Calculated properties

Calculations on K2AlTlTe4 [I-42m] with DFT-HSE06 yield a calculated energy gap of 1.40 eV.
Calculations on HfAgIn [P6_3/mmc] with HISS yield a density of electronic states g(E) within roughly 0.2 eV on either side of the Fermi level of 0.490 states/eV per atom.
With DFT-r2SCAN, we obtain for LaAuNiZn [R3m] a phonon-limited in-plane resistivity ρ_ab at 300 K of 17.44 micro-ohm cm, a phonon contribution to the c-axis resistivity at 300 K of 37.18 micro-ohm cm, a λ_ep of 0.404 and an electronic mean free path at T = 300 K of 6.735 nm.
With r²SCAN+rVV10, we obtain for MgIn2SnO6 [P-3m1] a directionally averaged hole effective mass (harmonic mean) of 0.850 m0.
With TM, we obtain for MgYInCu [F-43m] (with the lattice vectors of MgYAgCu) a density of electronic states g(E) within roughly 0.2 eV on either side of the Fermi level of 0.330 states/eV per atom and an average Fermi velocity of 7.733 10⁵ m/s.
With DFT-HSE06, we obtain for CaPdO3 [P6_3mc] a ρ_calc of 4.722 g cm⁻³, a mean nearest-neighbour distance of 2.030 Å, an a-axis lattice constant of 5.465 Å, a unit-cell edge length c of 5.288 Å and a mean distance d_avg of the 9 nearest atoms from the Ca site of 2.725 Å.
Calculations on Ga2Te5 [I4/m] with DFT-PBEsol yield a second-order elastic constant C44 of 17.80 GPa, a Poisson's ratio (Voigt–Reuss–Hill average) of 0.160, a longitudinal wave velocity of the polycrystalline aggregate of 2.835 km/s, a v_t (polycrystal) of 1.803 km/s and a θ_D^el of 189.7 K.
Calculations on WRuIr2 [P4/mmm] with HISS yield a density of electronic states g(E) within roughly 0.2 eV on either side of the Fermi level of 0.278 states/eV per atom and an average Fermi velocity of 7.351 10⁵ m/s.
With PET-MAD-S 1.6 (machine-learned potential), we obtain for ordered GaAs0.2Sb0.8 [I-4m2] a formation enthalpy of -0.26 eV per atom.
With DFT-HSE06, we obtain for RbCeS2 [R-3m] a magnetic moment per atom of 0.25 μB per atom.
Calculations on CsKNaAs [P-3m1] with MACE-MPA-0 (machine-learned potential) yield an average volume per atom of 38.3 A^3/atom.
With PET-OMat-S (machine-learned potential), we obtain for BeAg2TiS4 [I-42m] (-1% uniaxial strain along [100]) an average volume per atom of 20.4 A^3/atom.
With WC, we obtain for YPt6Sb [P4/mmm] a calculated energy gap of 0.00 eV.
Calculations on Ti4C3N [Pm-3m] with DFT-HSE06 (remark: without LO-TO splitting) yield a highest-frequency Γ mode without LO–TO splitting of 632 cm⁻¹.
Calculations on PdAuAgIn [I-4m2] (-3.6% (100) biaxial strain) with DFT-HSE06 (remark: without LO-TO splitting) yield a highest-frequency Γ mode without LO–TO splitting of 176 cm⁻¹.
Calculations on YScGe2O7 [C2] (-2.4% biaxial strain in the (001) plane, other dimensions held) with DFT-PBEsol (remark: without LO-TO splitting) yield a highest-frequency Γ mode without LO–TO splitting of 911 cm⁻¹.
With vdW-DF3-opt1, we obtain for CrAl2Ga2 [Fmmm] a compression modulus of 96 GPa.
With DFT-PBEsol, we obtain for D0a TiCu3 ([100] axis strained uniaxially by -1.5%) a minimum optical phonon frequency ω_min at the Γ point (imaginary modes negative) of 120.3 cm⁻¹.
Calculations on Ga2B3P5 [Imm2] with DFT-PBEsol yield a calculated energy gap of 0.00 eV.
Calculations on ordered Sc0.5Al0.5N [Pmmm] with DFT-r2SCAN yield an average volume per atom of 9.9 A^3/atom.
Calculations on B19 TiPt [Pmma] with EAM (force field) (remark: without LO-TO splitting) yield a highest-frequency Γ mode without LO–TO splitting of 257 cm⁻¹.
Calculations on MgPb2SnSe4 [C2/m] with DFT-PBEsol (remark: doubtful: the gap is so narrow that the bands may be inverted) yield a directionally averaged hole effective mass (harmonic mean) of 0.145 m0.
Experimentally, MgO (Fm-3m) has a band gap of 7.8 eV. With GW (G0W0 from r²SCAN), we obtain for MgO [Fm-3m] a calculated smallest valence-to-conduction band gap at the same k-point of 7.754 eV.
With DFT-HSE06, we obtain for Zr2AgCu [P4mm] a compression modulus of 114 GPa.
With DFT-PBEsol, we obtain for AuAs [P21/m] (on the lattice of AuSb) a minimum optical phonon frequency ω_min at the Γ point (imaginary modes negative) of 58.23 cm⁻¹.
With DFT-r2SCAN, we obtain for Ga2Al5P4As3 [R3m] (with the lattice vectors of Ga2Al5P4Sb3) a mean nearest-neighbour distance of 2.479 Å and a mean distance d_avg of the 4 nearest atoms from the As site of 2.526 Å.
With HSE12s, we obtain for CaRu2P2 [Fmmm] a density of electronic states g(E) within roughly 0.4 eV on either side of the Fermi level of 0.223 states/eV per atom.
With DFT-PBEsol, we obtain for KTiF5 [Immm] (on the lattice of KZrF5) (remark: without LO-TO splitting) a highest-frequency Γ mode without LO–TO splitting of 648 cm⁻¹.
With DFT (LDA), we obtain for ordered Ge0.25Sn0.5Si0.25 [Cm] a density of electronic states g(E) within roughly 0.4 eV on either side of the Fermi level of 0.130 states/eV per atom.
With r²SCAN+rVV10, we obtain for La4In4SeS [C2/m] a density of electronic states g(E) within roughly 0.2 eV on either side of the Fermi level of 0.276 states/eV per atom.
With DFT-r2SCAN, we obtain for Pb2WO5 [C2/c] an average high-frequency dielectric constant of 6.963 and an orientationally averaged refractive index in the long-wavelength limit of 2.639.
Calculations on NaAl2S3I [Cm] (-1.5% (001) biaxial strain) with DFT (LDA) yield a calculated energy gap of 2.29 eV.